At the PBEsol level, NiAs-type CrTe (space group P6$_3$/mmc) (+1.2% isotropic strain within the (11$\bar{2}$0) plane) shows a cell volume per atom of 21 Å3/atom. In the lab, unstrained CrTe (P63/mmc) shows a volume of 21.31 Å³/atom (diffraction).
At the rev-vdW-DF2 level, 2H-PbI$_2$ (space group P$\bar{3}$m1) (-1.5% isotropic strain within the (0001) plane) shows a cell volume per atom of 42 Å3/atom. In the lab, unstrained PbI2 (P-3m1) shows a volume of 41.79 Å³/atom (diffraction).
According to PET-OMAD-S (machine-learned potential), Zr$_3$MoN$_4$ (space group Cmmm) (uniaxial ε_[010] = +1.5%, ε$_⊥$ = 0) has an E$_{strain}$ of 4.248 meV atom⁻¹ and an applied uniaxial stress (σ > 0 for tension) of 7.699 GPa.
At the HSE06@PBE level, CdSnO$_3$ (space group C2/m) (+1.6% isotropic strain within the (100) plane) shows a theoretical E$_g$^dir of 2.299 eV. In the lab, unstrained CdSnO3 (Pnma) shows a band gap of 3.0 eV (powder).
At the PET-OMAD-S+D3(BJ) (machine-learned potential) level, Ta$_3$VO$_{10}$ (space group Pm) (remark: without LO-TO splitting) shows a top zone-centre optical mode of 947 cm⁻¹.
According to PBE, PtCuAl$_3$ (space group P3m1) has a lowest optical phonon frequency at Γ (imaginary shown as negative) of 107.2 cm⁻¹.
At the RPBE level, KLiNb$_2$O$_6$ (space group R3m) (R3m configuration, 70% heteroatomic pairs) (remark: doubtful: it includes the strain energy of another functional's geometry) shows an energy difference ΔE with respect to the R3 ordered configuration of 155.1 meV atom⁻¹.
At the PBE level, β-Li$_2$TiO$_3$ (-1% isotropic strain within the (100) plane) shows an E$_{strain}$ of 1.404 meV atom⁻¹ and a mean biaxial stress (tension positive) of -2.153 GPa.
At the LDA level, Ge$_2$Ga$_2$S$_5$ (space group P$\bar{3}$m1) shows a lowest optical phonon frequency at Γ (imaginary shown as negative) of -79.71 cm⁻¹.
According to LDA, InP (-2% isotropic strain within the (001) plane) has an E$_{strain}$ of 6.106 meV atom⁻¹ and a mean biaxial stress (tension positive) of -2.003 GPa.
At the PBEsol level, Co$_2$NiAgAl$_4$ (space group Pmmm) (-1.5% [100] uniaxial strain) shows a DOS near E$_F$ (about ±0.2 eV) of 0.444 states/eV per atom, an electron spin polarization in an energy window around E$_F$ of 8.32 %, a maximum atom-resolved spin moment of 0.436 Bohr magnetons, an E$_{strain}$ of 1.142 meV atom⁻¹ and an applied uniaxial stress (σ > 0 for tension) of -1.709 GPa.
According to vdW-DF-cx, TiTaVSi$_6$ (space group P2) has a DOS near E$_F$ (about ±0.2 eV) of 0.291 states/eV per atom.